Benchmark for (C6H12N10)Cl2 (P-1)

Volume: calculated: r²SCAN+rVV10 9.99 Å³/atom | expt.: 10.28 Å³/atom (173 K, diffraction); 10.36 Å³/atom (293 K, diffraction)